Calculated properties

formula & space group & case & method & V/N [Å³/atom] & expt. \\
\hline
cubic LiZn & Pm$\bar{3}$m, no. 221 & - & PET-OMat-S (machine-learned potential) & 14.7 & LiZn (Fd-3m): volume 15.14 Å³/atom (diffraction) \\
monoclinic Mo$_{3}$N$_{4}$Nb & C2/m, no. 12 & - & DFT (PBE) & 10.3 & - \\
rhombohedral CdCrSe$_{2}$ & R3m, no. 160 & ε_[11$\bar{2}$0] = +2%, uniaxial & SevenNet-0 (machine-learned potential) & 27.2 & - \\
hexagonal ZnSe (zinc selenide) & P6$_{4}$22, no. 181 & - & SCAN & 20.4 & ZnSe (F-43m): volume 22.76 Å³/atom (diffraction) \\
trigonal B$_{2}$CuLiSi$_{2}$ & P$\bar{3}$m1, no. 164 & - & DFT (PBEsol) & 12.0 & - \\
hexagonal As$_{2}$PTlZn$_{3}$ & P$\bar{6}$m2, no. 187 & (0001)-plane biaxial strain: -1% & optB88-vdW & 22.6 & - \\
tetragonal HfO$_{6}$Pb$_{2}$Ti & P4mm, no. 99 & - & DFT (PBEsol) & 13.2 & - \\
rhombohedral CHfNZr & R3m, no. 160 & - & DFT (PBEsol) & 12.1 & - \\
cubic CoSe (cobalt(II) selenide) & Fm$\bar{3}$m, no. 225 & under 3 GPa pressure & DFT (PBEsol) & 13.9 & CoSe (P63/mmc) at ambient pressure: volume 15.12 Å³/atom (diffraction) \\
tetragonal AuCuO$_{8}$Re$_{2}$ & I$\bar{4}$, no. 82 & - & PET-MAD-S 1.6 (machine-learned potential) & 13.7 & - \\
tetragonal AsB$_{2}$N & P$\bar{4}$m2, no. 115 & - & DFT (PBE) & 9.7 & - \\
fluorite-type tin dioxide & - & - & DFT (PBE) & 11.7 & SnO2 (P42/mnm): volume 11.92 Å³/atom (diffraction) \\
tetragonal Mo$_{3}$Nb & P4/mmm, no. 123 & - & DFT (PBEsol) & 15.8 & - \\
orthorhombic CoIrRu & Imm2, no. 44 & ε_[001] = -2.4%, uniaxial & PET-OMat-S (machine-learned potential) & 12.8 & - \\
rhombohedral AgCl$_{2}$Cu & R3m, no. 160 & under 1.5 GPa pressure & PET-MAD-S 1.6 (machine-learned potential) & 21.5 & - \\
orthorhombic C$_{3}$GeSi$_{3}$Sn & Pmm2, no. 25 & ε_[100] = -3%, uniaxial & DFT (PBE) & 13.6 & - \\
tetragonal Al$_{3}$GaSb$_{4}$ & P$\bar{4}$m2, no. 115 & under 4 GPa pressure & PET-MAD-S 1.6 (machine-learned potential) & 27.4 & - \\
ZrSiSe4 & P-4m2 & at 0.5 GPa & DFT (PBE) & 23.4 & - \\
rhombohedral CSiTi$_{2}$ & R$\bar{3}$m, no. 166 & under 2 GPa pressure & PBE+rVV10L & 12.9 & - \\
rhombohedral CrF$_{12}$K$_{4}$Pt & R$\bar{3}$m, no. 166 & (0001)-plane biaxial strain: +0.5% & DFT (r2SCAN) & 15.4 & - \\
orthorhombic lead hafnate & Pbam, no. 55 & ε_[010] = +1%, uniaxial & CHGNet 0.3.0 (machine-learned potential) & 14.4 & unstrained PbHfO3 (Pbam): volume 13.97 Å³/atom (diffraction) \\
monoclinic Cd$_{4}$CuGaO$_{6}$ & P2/m, no. 10 & - & DFT (PBEsol) & 12.1 & - \\
orthorhombic AlAsInP & Pmm2, no. 25 & - & DFT (PBEsol) & 24.0 & - \\
monoclinic MgO$_{4}$Zn$_{3}$ & Cc, no. 9 & (001)-plane biaxial strain: -3% & rigid-ion Morse (force field) & 11.5 & - \\
monoclinic Ni$_{2}$PdPtSi$_{4}$ & Pm, no. 6 & (100)-plane biaxial strain: +1.2% & PET-OMat-S (machine-learned potential) & 13.8 & - \\
rutile hafnia & - & - & DFT (PBEsol) & 12.2 & HfO2 (P21/c): volume 11.53 Å³/atom (diffraction) \\
monoclinic Al$_{3}$B$_{3}$N$_{4}$P$_{2}$ & Cm, no. 8 & - & DFT (PBEsol) & 10.7 & - \\
ordered In$_{0.6}$Ga$_{0.2}$Al$_{0.2}$N & Cm & - & DFT (PBE) & 13.9 & - \\
tetragonal CuPt & P4mm, no. 99 & ε_[100] = -3%, uniaxial & MEAM (force field) & 13.5 & - \\
orthorhombic Al$_{7}$Cu & Pmmm, no. 47 & - & EAM (force field) & 16.1 & - \\
monoclinic MnO$_{4}$V & P2$_{1}$/c, no. 14 & (010)-plane biaxial strain: +2.4% & MACE-MPA-0 (machine-learned potential) & 10.9 & - \\
cubic CsI$_{6}$PtRb & F$\bar{4}$3m, no. 216 & - & MACE-MPA-0 (machine-learned potential) & 44.5 & - \\